Calculated properties

1. InAlO3 in Imma, no. 74, +1% biaxial strain in the (010) plane: CHGNet 0.3.0+D3(BJ) (machine-learned potential) volume 10.2 Å³/atom
2. LiGaMo2O8 in P-1, no. 2, -1.2% biaxial strain in the (010) plane: DFT-PBEsol (remark: without LO-TO splitting) highest zone-center phonon frequency 977 cm-1
3. boron nitride in Fmm2, no. 42: GW (G0W0@PBE) calculated smallest direct gap 6.235 eV; vs expt.: BN (hexagonal (layered), P63/mmc): smallest direct gap 6.42 eV (film, 300 K, photocurrent excitation spectroscopy)
4. VRuSi in F-43m, no. 216, on the lattice of VNiSi: DFT-PBEsol (remark: without LO-TO splitting) highest zone-center phonon frequency 378 cm-1